First-principles data

MgScIrRh in F-43m; PET-OMAD-S (machine-learned potential); vL (polycrystal) 4.923 km/s; speed of sound (shear waves, polycrystal) 2.657 km/s; Debye characteristic temperature from elastic data 355.2 K
LiCo2Si in Fm-3m, lattice parameters set to LiRh2Si values; PBEsol+DMFT; maximum PM-phase persistent d-shell moment 0.227 μ_B; largest instantaneous d-shell magnetic moment 1.421 μ_B; effective mass enhancement 1.596
Pt4Pb in I4/m; GGA-PBEsol; mean density of states in a window of roughly ±0.2 eV centred on EF 0.814 states/eV per atom; G_Hill 14.37 GPa; Young's modulus E in the Hill approximation 42.16 GPa; elastic modulus C11 240.7 GPa; elastic modulus C12 197.8 GPa; elastic modulus C13 193.8 GPa
BaZnAsH in P3m1, lattice parameters set to BaZnPH values; HSE; computed minimum direct band gap 2.332 eV
KGaSiS4 in I-4; vdW-DF2; Debye characteristic temperature from elastic data 277.9 K
SnSiC in P-3m1; PET-OMat-S (machine-learned potential); volume 18.2 Å^3/atom
spinel MgV2O4 in Fd-3m, +2% (001) biaxial strain; r²SCAN (remark: not the ground state; doubtful: the result may have an error that comes from the set-up or the analysis; without LO-TO splitting); highest phonon wavenumber at q = 0 (without LO–TO splitting) 682 cm-1
SrPbF6 (strontium hexafluoroplumbate(IV)) in R-3; r²SCAN (remark: doubtful: two programs disagree under PBEsol); static k value 13.4
Y2In2AlN5 in R-3m, shear strain of +1.5% between the [0001] and [11-20] directions; optB88-vdW; computed minimum direct band gap 1.625 eV
AgCuAsO4 in I-4; MACE-MPA-0 (machine-learned potential); ΔHf -0.92 eV per atom
Sn4CdSTe4 in R3m; PBE0; volume 29.6 Å^3/atom
Ba2CaPbTe4 in P2/m; GGA-PBEsol; speed of sound (shear waves, polycrystal) 1.851 km/s; Debye characteristic temperature from elastic data 184.2 K
CdN2 in P6/mmm; r²SCAN; ΔHf 0.13 eV per atom
Ca2PdCuP2 in P-6m2; HSE (remark: without LO-TO splitting); highest phonon wavenumber at q = 0 (without LO–TO splitting) 344 cm-1
RuRhGa2 in P4/mmm; DFT-LDA; ΔHf -0.56 eV per atom
BaSr5SPo3Te2 in Cm; GGA-PBEsol; ΔHf -1.67 eV per atom
YIn2AlN4 in Cmmm; SevenNet-0 (machine-learned potential); G_Hill 79.17 GPa; Young's modulus E in the Hill approximation 208.3 GPa; Poisson's ratio (Voigt–Reuss–Hill average) 0.316; vL (polycrystal) 6.591 km/s; speed of sound (shear waves, polycrystal) 3.420 km/s; Debye characteristic temperature from elastic data 493.5 K
Cu3Au-type Pt3Ni; DFT-LDA; mean density of states in a window of roughly ±0.4 eV centred on EF 1.579 states/eV per atom; electron spin polarization in an energy window around EF -20.39 %; maximum spin magnetic moment on a single atom 0.538 μ_B
ordered In0.5Ga0.5Se in I4/mcm, lattice parameters set to InGaTe2 values; HSE; computed energy band gap 0.81 eV
B1 lead monosulfide; DFT-LDA; vL (polycrystal) 3.756 km/s; speed of sound (shear waves, polycrystal) 2.105 km/s; Debye characteristic temperature from elastic data 238.9 K [observed: longitudinal speed of sound = 3.65 km/s (from the elastic moduli and density), transverse speed of sound = 1910 m/s (NaCl type), Debye temperature = 228 K]
CaPb2SnTe4 in P2/m, +2.4% [001] uniaxial strain; WC; strain energy Es 2.580 meV atom⁻¹; axial stress under uniaxial loading (tensile positive) 1.082 GPa
ordered InSe0.5S0.5 in Cm, +1% [010] uniaxial strain; r2SCAN+D3(BJ); cell length a 11.61 Å; lattice constant b 4.065 Å; ρ_calc 5.565 g/cm3; mean distance to the closest neighbouring atom 2.590 Å; shortest center-to-vertex distance in the Se coordination polyhedron 2.663 Å; mean transverse strain ε_trans -0.478 %
PdNiBr6 in R-3; GGA-PBEsol (remark: not the ground state; doubtful); bulk modulus B 26 GPa
NbTeS in P2/m; DFT-LDA; mean density of states in a window of roughly ±0.4 eV centred on EF 0.555 states/eV per atom